When a (103)-oriented LaIr₂Si₂ surface (space group I4/mmm) is calculated with r2SCAN meta-GGA, the E_vac − E_F is 3.82 eV.
We ran DFT (PBE) on the (001) face of cuprostibite (Cu₂Sb) and found that its E_vac − E_F is 4.43 eV.
We ran DFT (PBE) on a (111)-oriented LaB₆ surface (space group Pm3̄m) and found that its E_vac − E_F is 3.91 eV. Experiment gives it a work function of 2.8 eV (single crystal, (111) face, 300 K, field-emission retarding potential).
We ran r2SCAN meta-GGA on the (0001) surface of Li2Ac3Rh7 (space group R-3m) and found that its E_vac − E_F is 2.18 eV.
When a (0001)-oriented EuGeF surface (space group R3̄m) is calculated with r2SCAN meta-GGA, the E_vac − E_F is 2.09 eV.
We ran r2SCAN meta-GGA on a (101̄0)-oriented Cu₂GaAl₂ surface (space group P3̄m1) and found that its E_vac − E_F is 4.60 eV.
When a (001)-oriented Rh₂BeH₂ surface (space group I4/mmm) is calculated with DFT (PBE), the E_vac − E_F is 5.62 eV.
When a (100)-oriented BaPtHg surface (space group P4/nmm) is calculated with r2SCAN meta-GGA, the E_vac − E_F is 3.28 eV.
When a (100)-oriented half-Heusler LuPdSb surface is calculated with r2SCAN+rVV10, the E_vac − E_F is 3.59 eV.
We ran r2SCAN meta-GGA on a (0001)-oriented LiGa₂Te₄ surface (space group P3̄m1) and found that its E_vac − E_F is 4.77 eV.
When a (001)-oriented LaLuSi surface (space group I4/mmm) is calculated with r2SCAN+rVV10, the E_vac − E_F is 2.55 eV.
We ran r2SCAN+rVV10 on a (001)-oriented Sr₂InN surface (space group Cmcm) and found that its E_vac − E_F is 3.04 eV.
When a (101̄0)-oriented NiAs-type PtBi surface (space group P6₃/mmc) is calculated with DFT (PBE), the E_vac − E_F is 4.08 eV.
When a (121)-oriented La₃Mg₃Ni₂Au surface (space group Pnma) (no spin) is calculated with r2SCAN meta-GGA, the E_vac − E_F is 3.19 eV.
We ran r2SCAN+rVV10 on a (010)-oriented Ba₂Ni₃N₂ surface (space group Cmce) and found that its E_vac − E_F is 2.32 eV.
We ran DFT (PBE) on the (001) surface of LaCoSi (space group P4/nmm) (no spin) and found that its E_vac − E_F is 2.31 eV. When LaCoSi (P4/nmm) is measured, the work function is 2.7 eV.
When a (210)-oriented CoBe surface (space group Pm3̄m) (no spin) is calculated with DFT (PBE), the E_vac − E_F is 4.63 eV.
We ran DFT (PBE) on a (0001)-oriented LaTh₂ surface (space group P6/mmm) and found that its E_vac − E_F is 2.99 eV.
When a (001)-oriented Lu₂Ir₂Bi surface (space group I4/mmm) is calculated with r2SCAN+rVV10, the E_vac − E_F is 4.92 eV.
We ran DFT (PBE) on a (100)-oriented B2 ZrRu surface (space group Pm3̄m) and found that its E_vac − E_F is 3.50 eV.
We ran DFT (PBE) on a (331)-oriented Ba₂Pt surface (space group Fm3̄m) and found that its E_vac − E_F is 2.32 eV.
We ran r2SCAN meta-GGA on a (100)-oriented BaPtCd surface (space group Pnma) and found that its E_vac − E_F is 2.06 eV.
We ran DFT (PBE) on a (103)-oriented BaAg₂Al₂ surface (space group I4/mmm) and found that its E_vac − E_F is 3.31 eV.
We ran r2SCAN meta-GGA on a (0001)-oriented LaCuSi surface (space group P6₃/mmc) and found that its E_vac − E_F is 1.75 eV.